crystal; space group; system; method; remark; highest zone-center phonon frequency [cm⁻¹]; experiment
Be1 Cu1 P1; P4/nmm, #129; -; PET-OMat-S (machine-learned potential); without LO-TO splitting; 532; -
InS; P-6m2; +3% biaxial strain in the (0001) plane; PBE+D3(BJ); without LO-TO splitting; 272; unstrained InS (Pnnm): highest zone-centre phonon 317.6 cm⁻¹ (single crystal, 300 K, Raman scattering)